Computed values

compound & space group & method & remark & average volume per atom [Å³ per atom] & measured \\
\hline
ordered Si₁.₅Ge₁.₅N₄ & Pm & PBEsol & - & 11.4 & - \\
palladium silicide & P6̄2m & AM05 & - & 13.8 & volume = 13.94 Å³/atom (diffraction) \\
TiZrHf₂O₈ & P4̄2m & PET-OMAD-S (machine-learned potential) & - & 10.6 & - \\
α-diplatinum silicide & - & SevenNet-l3i5 (machine-learned potential) & doubtful & 15.8 & volume = 15.49 Å³/atom (diffraction) \\